Simulation summary

With r²SCAN, we obtain for monoclinic GeSi$_{2}$O$_{6}$ [C2, monoclinic] a formation energy of -2.6 eV/atom.
With G0W0 from r2SCAN, we obtain for cubic Na$_{6}$BiH$_{2}$Br [Fm-3m, cubic] (start: r²SCAN) a smallest vertical quasi-particle gap at the G₀W₀ level with an r²SCAN reference of 2.82 eV and a r2SCAN-based G0W0 direct–fundamental gap difference of 0.00 eV.
Calculations on La3BiSe3 [R3c] with r2SCAN+rVV10 yield a formation energy of -2.0 eV/atom.
With r2SCAN+rVV10, we obtain for monoclinic K$_{2}$Au$_{2}$P$_{2}$Se$_{6}$ [C2/m, monoclinic] a density ρ of 5.24 g/cm³, an E$_{compound}$ − E$_{competing}$ phases of -8 meV atom⁻¹ and a cohesive energy E$_{c}$ of 3.28 eV/atom.
Calculations on Cs2ScGaF6 [Pm] with r²SCAN yield a volume per atom of 21 Å³/atom.
With GGA-PBE, we obtain for orthorhombic Cr$_{2}$N [Pnnm, orthorhombic] a magnetic moment of 0.0 μB/atom.
With r²SCAN, we obtain for monoclinic LaPaN$_{3}$ [C2/m, monoclinic] a density ρ of 8.84 g/cm³, an E$_{compound}$ − E$_{competing}$ phases of 97 meV atom⁻¹ and a cohesive energy E$_{c}$ of 6.50 eV/atom.
With r²SCAN, we obtain for hexagonal LuIr$_{2}$B$_{2}$ [P6$_{2}$22, hexagonal] a formation energy of -0.8 eV/atom.
Calculations on hexagonal ThPb [P6$_{3}$/mmc, hexagonal] with r²SCAN yield a volume per atom of 34 Å³/atom. Experiment gives ThPb (I41/amd) a volume of 29.15 Å³/atom (diffraction).
Calculations on tetragonal Ca$_{4}$LaAs$_{3}$ [I4/mcm, tetragonal] with GGA-PBE yield a magnetic moment of 0.0 μB/atom.
Calculations on orthorhombic KB$_{5}$O$_{6}$(OH)$_{4}$ [Aea2, orthorhombic] with DD-r2SCANH yield an E$_{g}$^dir − E$_{g}$ (DD-r2SCANH) of 0.00 eV.
Calculations on triclinic MgMnV$_{2}$O$_{6}$ [P1, triclinic] with r2SCAN+U yield a formation energy of -2.5 eV/atom.